Computed values

## C14H10N4Se4 in P-1
rVV10 results
volume: 11.3 A^3/atom

## ordered CrGaSe₀.₅S₂.₅ in #8, FM state
LDA results
volume: 18.6 A^3/atom

## W₂Ru₃Ni in #8
PET-MAD-S 1.6 (machine-learned potential) results
volume: 14.0 A^3/atom

## HfMnIr₂ in #225
r2SCAN+rVV10 results
volume: 15.7 A^3/atom

## Ti₂PtSe₆ in #12
HSE06+D3(BJ) results
volume: 20.9 A^3/atom

## LaMoN3 in Ama2
WC results
volume: 16.2 A^3/atom

## In6NP4As in P3m1
SevenNet-l3i5 (machine-learned potential) results
volume: 25.0 A^3/atom

## MgZn2O3 in P3m1, +2.4% uniaxial strain along [11-20]
r2SCAN results
volume: 11.9 A^3/atom

## NiSi₂P₃ in #9
r2SCAN results
volume: 17.1 A^3/atom

## Pd₆Si in #123
HSE06 results
volume: 15.0 A^3/atom

## C₁₀H₁₄MgN₄O₈ in #2
r2SCAN+rVV10 results
volume: 9.0 A^3/atom
observed: volume = 9.69 Å³/atom (293 K, diffraction)

## IrRu₄Ni₃ in #10
r2SCAN results
volume: 12.7 A^3/atom

## MnFePtNi5 in Amm2, +1% uniaxial strain along [100]
PBEsol results
volume: 11.4 A^3/atom

## AsOF in P21, started as P21
vdW-DF3-opt2 results
volume: 16.3 A^3/atom

## Au₂InSb in #6
r2SCAN results
volume: 22.1 A^3/atom

## NbW₃S₃Se₅ in #156, (0001) in-plane biaxial strain of -1%
r2SCAN+D3(BJ) results
volume: 19.5 A^3/atom

## Xe in Fm-3m, started as fcc
rVV10 results
volume: 54.3 A^3/atom

## GaAl₂As₃ in #156
PBEsol results
volume: 23.0 A^3/atom

## CuCdGe₂As₄ in #82, (001) in-plane biaxial strain of +2.4%
PET-MAD-S 1.6 (machine-learned potential) results
volume: 23.6 A^3/atom

## NaBiTi₂O₆ in #146, (0001) in-plane biaxial strain of +1.2%
PET-OMAD-S (machine-learned potential) results
volume: 11.8 A^3/atom

## NaMg₂AlSeS₃ in #8, (010) in-plane biaxial strain of -1%
PET-OMat-S (machine-learned potential) results
volume: 23.9 A^3/atom

## ordered Sn₀.₀₆₂₅Ge₀.₁₂₅Si₀.₈₁₂₅ in #111
MACE-MPA-0 (machine-learned potential) results
volume: 21.6 A^3/atom

## Ti₃Mo₅ in #123, (110) in-plane biaxial strain of +1.2%
PET-OMat-S (machine-learned potential) results
volume: 16.0 A^3/atom

## CdO in Fm-3m
vdW-DF2 results
volume: 14.6 A^3/atom
observed: volume = 12.94 Å³/atom (diffraction)

## SrMoO₃ in #74, (001) in-plane biaxial strain of +0.8%
PET-OMAD-S (machine-learned potential) results
volume: 12.4 A^3/atom

## YIn₃N₄ in #221
MS2 results
volume: 13.2 A^3/atom

## ordered CdMo₀.₅W₀.₅O₄ in #82
HSE06 results
volume: 12.7 A^3/atom

## Mn₃Ge in #221, -3% strain applied along the [001] axis
WC results
volume: 11.7 A^3/atom

## YSc5SiSe3S2 in Cm
r2SCAN results
volume: 20.3 A^3/atom

## ordered Ir₂Si₀.₅Ge₀.₅ in #31
r2SCAN+rVV10 results
volume: 13.7 A^3/atom

## TaPd in P4/nmm, +2% uniaxial strain along [100]
r2SCAN results
volume: 16.5 A^3/atom

## Ge3Si in C2/m, +0.5% uniaxial strain along [100]
Tersoff (force field) results
volume: 22.0 A^3/atom